formula; space group; case; functional; average volume per atom [Å^3/atom]; expt.
AuAgSr₂O₄; C2/m, #12; -; CAM-B3LYP; 15.8; -
CaGeO3 perovskite; Pnma; -2.25% biaxial strain in the (100) plane; DFT (PBEsol); 10.1; unstrained CaGeO3 (Pnma): volume 10.32 Å³/atom (diffraction)
SnSeTe; P6₃mc, #186; -; DFT-LDA; 27.4; -
NaGaAs; C2/m; -; PET-OMat-S (machine-learned potential); 24.0; -
AlVO4; F-43m; -; r2SCAN meta-GGA; 21.0; -
LiZnPO4; I-4; +1% uniaxial strain along [100]; DFT (PBEsol); 11.9; unstrained LiZnPO4 (Cc): volume 12.02 Å³/atom (diffraction)
Hf3Au2; I4/mmm; -; r2SCAN meta-GGA; 20.0; -
PbTi₂Zr₂P; I4mm, #107; -; r2SCAN meta-GGA; 19.0; -
In₄GeSb₂Te; I4̄2m, #121; -; optB88-vdW; 35.8; -
3R-MoSe₂; R3m, #160; -; r2SCAN+D3(BJ); 20.5; -
Cu₂SrO₂; I4₁/amd, #141; -; LDA+U; 13.6; -
Cu₂Ca₂AsSb; P6̄m2, #187; -1.2% biaxial strain in the (10-10) plane; MS-PBEl; 21.7; -